Computed values

With HSE06+D3, we obtain for CdSeTeZn [R3m, no. 160] a volume of 27.6 Å^3/atom. With r2SCANh, we obtain for RuS32Ti15 [R-3m, no. 166] a volume of 19.4 Å^3/atom. With r2SCAN+rVV10, we obtain for AlNZr3 [Pm-3m, no. 221] a volume of 17.6 Å^3/atom. Calculations on NiSc24Se24S23 [P1] with r2SCAN yield a volume of 21.5 Å^3/atom. With PBEsol, we obtain for Co7Pt [Fm-3m] a volume of 11.1 Å^3/atom. With r2SCAN, we obtain for Ca16O32OsSi7 [Cm, no. 8] a volume of 13.9 Å^3/atom. Calculations on O48Pb16RhTi15 [I4mm, no. 107] with r2SCAN yield a volume of 13.0 Å^3/atom. Calculations on LiY(CO3)2 [I-42d] with r2SCAN yield a volume of 10.3 Å^3/atom. Calculations on WPd4 [R-3m] with r2SCAN yield a volume of 15.1 Å^3/atom. Calculations on Ga2TeS2 [Cc] with r2SCAN+rVV10 yield a volume of 24.4 Å^3/atom. With r2SCAN, we obtain for Al2Ca2S3Te2 [P-3m1, no. 164] a volume of 27.7 Å^3/atom. With r2SCAN+rVV10, we obtain for BaSTe2 [P-42_1m, no. 113] a volume of 33.1 Å^3/atom. Calculations on SrAu2Se2 [I41/amd] with r2SCAN yield a volume of 27.0 Å^3/atom. Calculations on SSb2Te2 [Pnma, no. 62] with r2SCAN+rVV10 yield a volume of 29.9 Å^3/atom. With r2SCAN, we obtain for TiW3 [Immm, no. 71] a volume of 15.8 Å^3/atom. Calculations on Ga4La2O9 [Pbam, no. 55] with r2SCAN+rVV10 yield a volume of 13.0 Å^3/atom. Calculations on Cu2Hf3Os [P-3m1, no. 164] with r2SCAN yield a volume of 16.9 Å^3/atom. Calculations on HgNb2O6 [Pbcn, no. 60] with r2SCAN yield a volume of 12.8 Å^3/atom. Calculations on fcc Cu with r2SCAN+rVV10 yield a volume of 11.3 Å^3/atom. When it is measured, the volume is 11.79 Å³/atom (293 K, diffraction). With r2SCAN, we obtain for AlBGa6La2 [P-3m1, no. 164] a volume of 19.5 Å^3/atom. With r2SCAN, we obtain for BaO4Sn3 [P-3, no. 147] a volume of 28.4 Å^3/atom. With r2SCAN+rVV10, we obtain for As2BaS4 [P2_1/c, no. 14] a volume of 24.8 Å^3/atom. Calculations on Cd3SeTe2 [Cc, no. 9] with r2SCAN+rVV10 yield a volume of 32.4 Å^3/atom. With r2SCAN, we obtain for Ca3La3Ge4 [Amm2] a volume of 27.9 Å^3/atom. Calculations on Ba12O5Si3 [Ia-3d, no. 230] with r2SCAN+rVV10 yield a volume of 32.3 Å^3/atom. With HSE06, we obtain for AlGaN2 [P3m1, no. 156] a volume of 10.9 Å^3/atom. Calculations on LaMgNi2 [Pmma, no. 51] with PBEsol yield a volume of 18.9 Å^3/atom. Calculations on Ir7N16Zr [P1, no. 1] with r2SCAN yield a volume of 9.4 Å^3/atom. With r2SCAN, we obtain for AgAlMg2Se4 [I-42m, no. 121] a volume of 25.4 Å^3/atom. Calculations on β-O3Te with r2SCAN yield a volume of 11.5 Å^3/atom. Experimentally, it has a volume of 11.27 Å³/atom (diffraction). With r2SCAN, we obtain for GaSi7Ti4 [I-4m2, no. 119] a volume of 14.4 Å^3/atom. Calculations on Ca2Na3S6Sb [C2/m, no. 12] with r2SCAN yield a volume of 22.4 Å^3/atom.